(NO2)NO2Cl2F4 in P1 by PBE+D3 -> formation energy -0.52 eV per atom
Li2SrSb2 in I4/mmm by r²SCAN -> formation energy -0.88 eV per atom
NbMnGe in Pnma by r²SCAN -> formation energy -0.42 eV per atom
Ti2NiBe3 in R-3m by r²SCAN -> formation energy -0.32 eV per atom
Ca2IrSiI in R3m by r²SCAN -> formation energy -1.16 eV per atom
lithium metatitanate in Imm2 by HSE06 -> formation energy -2.73 eV per atom; vs lab value: Li2TiO3 (A): formation enthalpy -1670.7 kJ/mol (298 K)
Ga4Al2O9 in P-3c1 by r²SCAN -> formation energy -2.48 eV per atom
KBSe2 in C2/c by r2SCAN+rVV10 -> formation energy -0.71 eV per atom
TaBi2 in C2/m by r²SCAN -> formation energy 0.21 eV per atom
perovskite magnesium metagermanate by r²SCAN -> formation energy -2.25 eV per atom; vs lab value: MgGeO3 (phase not stated): formation enthalpy -1208.3 kJ/mol, or -2.5046 eV/atom (298 K)
CaSb2Se2S2 in R-3m by r2SCAN+rVV10 -> formation energy -0.87 eV per atom
NaSrHg2Pb2 in P-6m2 by PBE -> formation energy -0.32 eV per atom
TlBiF4 in R-3m by r2SCAN+rVV10 -> formation energy -2.38 eV per atom
tantalum dihydride in P6_3mc by PBEsol -> formation energy -0.23 eV per atom
Hf2NS in P63/mmc by PBEsol -> formation energy -1.66 eV per atom
BTON in Pmc2_1 by r2SCAN+rVV10 -> formation energy -2.73 eV per atom
Cs3SbOSe3 in Cmc21 by r2SCAN+rVV10 -> formation energy -1.21 eV per atom
BiTeI in R-3m by rev-vdW-DF2 -> formation energy -0.35 eV per atom; vs lab value: BiTeI (P3m1): formation enthalpy -82.58 kJ/mol (298 K, EMF data of Aliev and Babanly 2008)
TlPbTe2F2 in P4mm by r2SCAN+rVV10 -> formation energy -1.30 eV per atom
Sr2Hg in Pnma by r²SCAN -> formation energy -0.40 eV per atom
Ni2ZnSi in Fm-3m by r²SCAN -> formation energy -0.37 eV per atom
CsTaOF4 in C2/m by r²SCAN -> formation energy -3.40 eV per atom
YRhB4 in Cmmm by r²SCAN -> formation energy -0.67 eV per atom
BaPt2Al2 in P4/nmm by r²SCAN -> formation energy -0.96 eV per atom
MgGa3 in I4/mmm by r²SCAN -> formation energy -0.03 eV per atom
Ca2H2Te3 in C2/m, no spin by r2SCAN+rVV10 -> formation energy -0.90 eV per atom
BaPbSn2O6 in R3 by HSE06 -> formation energy -1.80 eV per atom
BaC6 in P6/mmm by PBEsol -> formation energy -0.15 eV per atom
mercury dibromide in R-3m by r2SCAN+D4 -> formation energy -0.53 eV per atom; vs lab value: HgBr2 (Cmc21): formation enthalpy -169 kJ/mol (298 K)
lead diiodate in Pbcn by r2SCAN+rVV10 -> formation energy -0.67 eV per atom; vs lab value: Pb(IO3)2 (phase not stated): formation enthalpy -505 kJ/mol (298.15 K)
NdRu2Rh2B4 in P-4 by PBEsol -> formation energy -0.54 eV per atom
Cs2MgHgBr6 in Fm-3m by r²SCAN -> formation energy -1.50 eV per atom